Simulation summary

- gamma-Ni2SiO4: PBE shear modulus 87 GPa, Young's modulus (Y) 227 GPa; vs experiment: shear modulus 106 GPa (spinel, single crystal, 298 K)
- trigonal TlLuZr3S8 in P-3m1, #164: r2SCAN+rVV10 magnetic moment 0.0 Bohr magnetons per atom
- Sc3O3(AsO4) in R3m: r2SCAN K_0 114 GPa
- monoclinic CoNi3Ge3Sb in Pm, #6: r2SCAN K_0 139 GPa
- rhombohedral CdFe2OCl6 in R-3, #148: r2SCAN+U cell volume per atom 29 Å3/atom
- monoclinic NbSiBr7Cl in C2/m, #12: HSE06 computed minimum direct energy gap 2.03 eV
- LiCaSb in F-43m: r2SCAN density ρ 3.13 g cm⁻³, E_compound − E_competing phases 114 meV atom⁻¹, E_coh per atom 3.07 eV/atom
- rhombohedral Mn3GaN in R-3m, #166: PBE cell volume per atom 11 Å3/atom; vs experiment: Mn3GaN (Pm-3m): volume 11.85 Å³/atom (diffraction)
- hexagonal AuMo3S6 in P-6m2, #187: r2SCAN+rVV10 ΔH_f -0.8 eV/atom
- cubic LiZnP in F-43m, #216: HSE06 computed E_gap 1.9 eV; vs experiment: band gap 2.12 eV (95 K)
- rhombohedral RhF6 in R-3, #148: HSE06 computed E_gap 2.8 eV
- orthorhombic CaNb2O4 in Pmc2_1, #26: r2SCAN ΔH_f -2.9 eV/atom
- 1T-Sc2CCl2: diffusion Monte Carlo on cohesion (with LDA's fixed nodes, against r2SCAN+rVV10) DMC correction to the cohesive energy -0.27 eV/atom
- trigonal VO2F in P3_1, #144: r2SCAN+U K_0 35 GPa
- orthorhombic PbBiO4 in Cmmm, #65: r2SCAN ΔH_f -1.0 eV/atom
- CaFe2PtO6 in R3: r2SCAN density ρ 6.62 g cm⁻³, E_compound − E_competing phases 76 meV atom⁻¹, E_coh per atom 5.08 eV/atom
- cubic Cs2TlCrCl6 in Fm-3m, #225: PBE largest atom-resolved magnetic moment 2.68 μ_B, saturation magnetisation μ_0M_s 0.00 T, FM stabilisation energy against the most favourable competing order -3 meV per magnetic atom
- rhombohedral Cd3GaSbTe3 in R3m, #160: r2SCAN+D3 cell volume per atom 33 Å3/atom
- hexagonal GdNi2Al3 in P6/mmm, #191: r2SCAN largest atom-resolved magnetic moment 7.15 μ_B, abs((N_↑ − N_↓)/(N_↑ + N_↓)) at E_F 21 %
- tetragonal RbScF4 in P4/mbm, #127: DD-r2SCANH with spin-orbit coupling computed E_gap 12.2 eV
- tetragonal Ba3CoH5 in I4/mcm, #140: r2SCAN density ρ 4.98 g cm⁻³, E_coh per atom 2.81 eV/atom
- trigonal Rb2Au7 in P-3m1, #164: r2SCAN K_0 72 GPa
- monoclinic Ba2TaO3(BO3) in P2_1/m, #11: r2SCAN density ρ 5.96 g cm⁻³, E_coh per atom 6.63 eV/atom
- trigonal La2H3Se in P-3m1, #164: r2SCAN ΔH_f -1.2 eV/atom
- tetragonal Pt2CuZn in P4/mmm, #123: r2SCAN density ρ 15.74 g cm⁻³, E_compound − E_competing phases 7 meV atom⁻¹, E_coh per atom 4.60 eV/atom, total density of states (TDOS) at E_F 0.16 per eV per atom
- CaMnO3 in R-3: r2SCAN+rVV10 magnetic moment 0.0 Bohr magnetons per atom
- trigonal Ba3TaVO8 in P-3, #147, gap: HSE06, wavelength: 589, thickness: 500: r2SCAN with independent particles and HSE06's gap polarization anisotropy of the absorption onset 0.04 eV, α(589 nm) 0.00 per μm, maximum theoretical power conversion efficiency (PCE) of a solar absorber layer 500 nm thick 0.0 %, ion-clamped dielectric constant within the independent-particle approximation (IPA) 4.01, Abbe no. 32.3
- hexagonal CsNaS in P6_3/mmc, #194: r2SCAN density ρ 3.22 g cm⁻³, E_coh per atom 2.79 eV/atom
- tetragonal CoSbO4 in I4_1md, #109: r2SCAN+U cell volume per atom 11 Å3/atom
- alpha-CuAlBr4: PBE density ρ 3.59 g cm⁻³, E_compound − E_competing phases -26 meV atom⁻¹, E_coh per atom 2.94 eV/atom
- cubic Eu3SbBr3 in Pm-3m, #221: r2SCAN shear modulus 19.6 GPa, Young's modulus (Y) 48 GPa
- monoclinic CaSnBr4 in C2/m, #12: r2SCAN+rVV10 density ρ 4.01 g cm⁻³, E_compound − E_competing phases 23 meV atom⁻¹, E_coh per atom 3.48 eV/atom